Formula & Space group & Case & Functional & Remark & Cell volume per atom [Å³ per atom] & measured \\
\hline
PbSi & F$\bar{4}$3m & - & PET-OMAD-S (machine-learned potential) & - & 29.5 & - \\
PbSiGe$_{2}$ & P$\bar{4}$m2 & +1% isotropic strain within the (001) plane & DFT (LDA) & - & 24.8 & - \\
FeSb & P6$_{3}$/mmc & ferromagnetically ordered & BLYP & doubtful & 19.5 & - \\
ordered Mg$_{0.25}$Cd$_{0.25}$Zn$_{0.5}$O & Ima2 & - & MACE-MPA-0 (machine-learned potential) & - & 14.1 & - \\
hcp Au & P63/mmc & - & EAM (force field) & - & 17.0 & volume 17.77 Å³/atom (diffraction) \\
Ge$_{2}$SiC & Pmm2 & P = 5 GPa & PET-OMat-S (machine-learned potential) & - & 16.3 & - \\
RuNi2Si6 & P-3m1 & +2.4% biaxial strain in the (0001) plane & DFT-PBEsol & - & 14.0 & - \\
AlGe$_{2}$TaO$_{6}$ & Fm$\bar{3}$m & P = 4 GPa & DFT-PBE & - & 11.3 & - \\
In$_{2}$NP & P$\bar{4}$m2 & - & DFT (r2SCAN) & - & 20.1 & - \\
MnOF & Pnma & -1% biaxial strain in the (100) plane & rev-vdW-DF2 & - & 11.2 & - \\
AgLuSe$_{2}$ & P2$_{1}$2$_{1}$2$_{1}$ & -1.2% [100] uniaxial strain & PET-OMat-S (machine-learned potential) & - & 24.0 & - \\
VNb$_{3}$O$_{8}$ & P2/m & -3% isotropic strain within the (001) plane & DFT-PBE & - & 11.3 & - \\
PdNi3Si4 & Pm & +1.5% biaxial strain in the (100) plane & PET-OMat-S (machine-learned potential) & - & 13.0 & - \\
Si3NbSe8 & Pm-3m & at 4.5 GPa & DFT-PBEsol & - & 19.4 & - \\
TaSiC$_{2}$ & P6$_{3}$mc & -1.5% [1$\bar{1}$00] uniaxial strain & PET-OMAD-S (machine-learned potential) & - & 12.1 & - \\
B2 RuNb & Pm$\bar{3}$m & - & PET-OMat-S (machine-learned potential) & - & 16.1 & volume 16.14 Å³/atom (diffraction) \\
Os$_{4}$Al$_{13}$ & C2/m & +0.75% [100] uniaxial strain & PET-OMat-S (machine-learned potential) & - & 15.6 & - \\
ordered NiGe$_{0.25}$Si$_{0.75}$ & Pm & - & SevenNet-0 (machine-learned potential) & - & 12.6 & - \\
BiInLi$_{2}$S$_{4}$ & C2/m & - & DFT-PBEsol & - & 19.5 & - \\
Pb$_{5}$Ge$_{2}$Si$_{5}$ & Pmm2 & - & DFT-PBEsol & - & 28.2 & - \\
VTaS$_{5}$ & I4mm & P = 1.5 GPa & PET-OMat-S (machine-learned potential) & - & 31.1 & - \\
Ge-IV & - & - & Tersoff (force field) & - & 21.0 & Ge (Fd-3m): volume 22.63 Å³/atom (diffraction) \\
perovskite CrLuO$_{3}$ & - & - & DFT-PBE & not the ground state & 10.9 & - \\
Nb$_{3}$SrBa$_{2}$O$_{9}$ & P4/mmm & - & SevenNet-l3i5 (machine-learned potential) & - & 14.1 & - \\